DFT results

formula & space group & system & method & result & observed \\
\hline
GeSe & R-3m & on the lattice of GeTe & SCAN & computed smallest direct gap 0.533 eV & unstrained GeSe (orthorhombic layered, Pnma): smallest direct gap 1.21 eV (300 K, photoreflectance) \\
MgSe & R3m & - & HSE12 & computed smallest direct gap 3.962 eV & MgSe (zinc blende, F-43m): band gap 4.05 eV (300 K) \\
LiC₂S₂ & C2/m, monoclinic & - & DFT-HSE06 & computed smallest direct gap 2.114 eV & - \\
CO₂-I & - & 4 GPa & HSE06+D3 & computed smallest direct gap 8.951 eV & - \\
PbSi₄C₅ & I4̄, tetragonal & - & DFT (LDA) & computed smallest direct gap 2.397 eV & - \\
In₂O₃ & Pbcn, orthorhombic & ε_biax = +3% in the (010) plane & DFT-r2SCAN & computed smallest direct gap 1.438 eV & unstrained In2O3 (Ia-3): optical gap 3.7 eV (roughly, the onset of strong absorption, above a weak onset, at an unstated temperature) \\
PbLaO₂F & P2₁/m, monoclinic & - & DFT (LDA) & computed smallest direct gap 2.767 eV & - \\
MgInAlO₄ & R3m, rhombohedral & uniaxial strain ε = +1% along [0001] & DFT-HSE06 & computed smallest direct gap 4.498 eV & - \\
Sc₃In₂GaN₆ & P3m1, trigonal & under +3.38% shear between [11̄00] and [0001] & DFT-HSE06 & computed smallest direct gap 2.279 eV & - \\
KBa₂ReO₆ & Fm3̄m, cubic & - & vdW-DF-cx & computed smallest direct gap 1.940 eV & - \\
CsPbCO₃F & P6̄m2, hexagonal & - & DD-r2SCANH & computed smallest direct gap 6.481 eV & - \\
B₂AsSb & R3m, rhombohedral & - & HSE12s & computed smallest direct gap 2.109 eV & - \\
FrGaO₂ & I4̄2d, tetragonal & ε_biax = -2.4% in the (001) plane & DFT-PBEsol & computed smallest direct gap 2.869 eV & - \\
HfPbGe2O8 & Cmmm & on the lattice of HfSnGe2O8 & vdW-DF3-opt2 & computed smallest direct gap 1.255 eV & - \\
Ca₂AuO₂Br & R3̄m, rhombohedral & ε_biax = -1.5% in the (0001) plane & DFT-HSE06 & computed smallest direct gap 4.023 eV; energy relative to the unstrained cell 3.647 meV/atom; mean in-plane stress, positive in tension -1.986 GPa & - \\
MgTe & R3m, rhombohedral & - & BLYP & computed smallest direct gap 2.559 eV & MgTe (zincblende, F-43m): band gap 3.4 eV (direct, low temperature) \\
Al₅P₃BiSb & R3m, rhombohedral & - & DFT-HSE06 & computed smallest direct gap 0.551 eV & - \\
ZrOsIrAl & F-43m & on the lattice of TiOsIrAl & DFT-HSE06 & computed smallest direct gap 1.360 eV & - \\
stannite Cu₂HgGeS₄ & I4̄2m, tetragonal & (110) plane strained biaxially by +1%, remaining dimensions unchanged & r2SCAN+SOC & computed smallest direct gap 0.244 eV & unstrained Cu2HgGeS4 (high-temperature orthorhombic, Pmn21): band gap 1.6 eV \\
ordered WSe₀.₂₅Te₁.₇₅ & Cm, monoclinic & uniaxial strain ∥ [001]: +1.6%, transverse dimensions constant & rVV10 & computed smallest direct gap 0.763 eV & - \\
CdSc₄P₄S & R3m, rhombohedral & - & DFT-r2SCAN & computed smallest direct gap 1.731 eV & - \\
ordered Hg₀.₈Zn₀.₂S & I4̄m2, tetragonal & uniaxial strain ∥ [100]: +1%, transverse dimensions constant & DFT-HSE06 & computed smallest direct gap 0.726 eV; energy relative to the unstrained cell 0.722 meV/atom; uniaxial stress, positive in tension 0.935 GPa & - \\
CdHgZn₂Te₄ & Cm, monoclinic & uniaxial strain ε = -1% along [100] & DFT (LDA) & computed smallest direct gap 0.537 eV & - \\
Ga₅B₃As₈ & R3m, rhombohedral & - & r2SCAN0 & computed smallest direct gap 1.654 eV & - \\